AuAsTe4 (C2/m), at 3 GPa by r²SCAN -> longest distance from Te to its first shell of neighbours 3.228 Å, change in volume -4.104 %
K2SnNbO6 (Fm-3m) by GGA-PBEsol (remark: doubtful) -> resistivity at 300 K 32.3 μΩ cm
LaCu4Ag2 (I4/mmm) by PET-OMAD-S (machine-learned potential) -> energy of formation -0.03 eV per atom
Cd2Al2Se5 (P-3m1) by SevenNet-l3i5+D3(BJ) (machine-learned potential) -> energy of formation -0.65 eV per atom
ZnIn2Se4 (P-42m), +2% biaxial strain in the (001) plane, other dimensions held by LDA (remark: without LO-TO splitting) -> top optical phonon 221 cm⁻¹
Rh2ZnAl (Fm-3m), +2% uniaxial strain along [001], other dimensions held by SOGGA11 -> density of states within about 0.2 eV of the Fermi level 0.303 states/eV per atom, mean Fermi velocity 7.267 10⁵ m/s, energy relative to the unstrained cell 3.655 meV/atom, uniaxial stress, positive in tension 5.059 GPa
Ta3Ni (Pm-3n) by PET-OMat-S (machine-learned potential) -> lowest optical phonon at the zone centre (negative if imaginary) 82.54 cm⁻¹
MgO (Fm-3m) by LDA -> longitudinal speed of sound in a polycrystal 9.777 km/s, transverse speed of sound in a polycrystal 6.065 km/s, elastic Debye temperature 956.6 K [experimental value: longitudinal speed of sound = 9.68 km/s (periclase), transverse speed of sound = 6.03 km/s (295 K, Voigt-Reuss-Hill average of measured elastic constants), Debye temperature = 946 K (calorimetric, low-temperature limit)]
SrAgGa3 (I4mm) by MACE-MPA-0 (machine-learned potential) -> elastic constant C44 26.29 GPa, Poisson's ratio (Hill average) 0.298, longitudinal speed of sound in a polycrystal 3.475 km/s, transverse speed of sound in a polycrystal 1.863 km/s, elastic Debye temperature 220.6 K
CaMgBiCl (R-3m) by r2SCAN+D3(BJ) (remark: without LO-TO splitting) -> top optical phonon 256 cm⁻¹
GaAl5Sb6 (P3m1) by GGA-PBEsol -> lowest optical phonon at the zone centre (negative if imaginary) 30.64 cm⁻¹, mean lattice thermal conductivity at 300 K 31.61 W/(m K), lattice thermal conductivity across the c axis at 300 K 34.91 W/(m K), mean lattice thermal conductivity at 300 K with a single isotope of each element 32.11 W/(m K)
PtCu4 (I4/m) by optB86b-vdW -> density of states within about 0.4 eV of the Fermi level 0.359 states/eV per atom
YCr2GeSi (I4mm) by HSE (remark: not the ground state) -> calculated band gap 0.00 eV
ordered Sc0.4In0.2Ga0.4N (C2/m), on the lattice of Sc2InAl2N5 by HISS -> calculated band gap 3.79 eV
LiScC (F-43m), +1% uniaxial strain along [111] by SCAN -> volume 12.5 Å³ per atom
CaBiN (Pmmn) by AM05 (remark: doubtful) -> density of states within about 0.2 eV of the Fermi level 0.160 states/eV per atom